Computed values

When CrC6O6 (Pnma) is calculated with r²SCAN0, the theoretical min. direct gap is 5.78 eV.
When KSbSe2 (P-1, no. 2) (on the r2SCAN+rVV10 structure) is calculated with r²SCANh, the theoretical min. direct gap is 2.22 eV.
We ran rVV10 on monoclinic HfO2 (P21/c) and found that its theoretical min. direct gap is 3.99 eV. Measurements on it find a smallest direct gap of 5.61 eV (monoclinic, powder, 300 K, diffuse reflectance).
We ran LAK on Pb3Bi(PO4)3 (Cc, no. 9) and found that its theoretical min. direct gap is 4.34 eV.
When Sn2Ta2O7 (Fd-3m) is calculated with hybrid DFT (HSE06), the theoretical min. direct gap is 2.49 eV.
We ran B3LYP on Tl3AsS4 (Pnma) (remark: it relaxed far from the starting structure) and found that its theoretical min. direct gap is 3.34 eV. In the lab, Tl3AsS4 (Pnma) shows a band gap of 1.8 eV.
We ran r²SCAN0 on karrooite (MgTi2O5) (Cmcm) (on the r2SCAN structure) and found that its theoretical min. direct gap is 5.61 eV. As measured, it has a band gap of 3.4 eV (pseudobrookite).
When SnGeS3 (P21/c, no. 14) (on the r2SCAN+rVV10 structure) is calculated with TASK, the theoretical min. direct gap is 2.39 eV. In experiments on SnGeS3 (P21/c), the band gap is 2.23 eV.
We ran PBE0 on perovskite KMgF3 (Pm-3m, no. 221) and found that its theoretical min. direct gap is 10.53 eV.
We ran HSE06+D3 on MgFe2O4 (Imma) (remark: D3 may have made this false) and found that its theoretical min. direct gap is 3.13 eV.
When sphalerite ZnTe (on the r2SCAN+rVV10 structure) is calculated with G0W0 from r²SCAN, the theoretical min. direct gap is 2.62 eV. When it is measured, the band gap is 2.25 eV (zinc blende).
We ran r²SCANh on Tl2CeP2S7 (P21/c, no. 14) and found that its theoretical min. direct gap is 2.74 eV.
We ran HSEsol on silver molybdenum oxide (Ag6Mo10O33) (P-1, no. 2) (remark: it relaxed far from the starting structure) and found that its theoretical min. direct gap is 3.37 eV.
When hashemite (BaCrO4) is calculated with hybrid DFT (HSE06), the theoretical min. direct gap is 4.58 eV. Measurements on it find a band gap of 2.6 eV.
We ran revPBE+D3 on sodium antimonide (NaSb) (P21/c, no. 14) and found that its theoretical min. direct gap is 0.63 eV. In the lab, it shows a band gap of 0.8 eV (monoclinic, approximate).
When neodymium zirconium oxide (Nd2Zr2O7) (Fd-3m, no. 227) is calculated with hybrid DFT (HSE06) (remark: 4f levels left out), the theoretical min. direct gap is 5.24 eV.
When melilite-type Sr2CdGe2OS6 is calculated with optB88-vdW, the theoretical min. direct gap is 2.28 eV. In experiments on it, the band gap is 3.13 eV (tetragonal).
We ran r²SCAN+D3 on Dy4GaSbS9 (Aea2) (remark: 4f levels left out) and found that its theoretical min. direct gap is 2.65 eV. In experiments on it, the band gap is 2.58 eV (orthorhombic).
When Ga2SnGeS6 (Fdd2, no. 43) is calculated with r²SCANh, the theoretical min. direct gap is 2.07 eV.
When orthorhombic GdScO3 (on the r2SCAN structure) is calculated with r²SCAN0, the theoretical min. direct gap is 7.37 eV.
We ran HSEsol on chalcopyrite CuGaSe2 (I-42d) and found that its theoretical min. direct gap is 1.39 eV. As measured, it has a band gap of 1.6 eV.
When Cs2CdGe3S8 (P212121, no. 19) (on the r2SCAN+rVV10 structure) is calculated with G0W0 from r²SCAN, the theoretical min. direct gap is 4.10 eV. Experiment gives it a band gap of 3.38 eV (orthorhombic).
When cubic CdIn2S4 (on the r2SCAN structure) is calculated with G0W0 from HSE06, the theoretical min. direct gap is 2.75 eV. In experiments on it, the smallest direct gap is 2.47 eV (300 K, photovoltaic effect).
When TlSe-type TlInTe2 is calculated with r²SCAN0, the theoretical min. direct gap is 2.06 eV.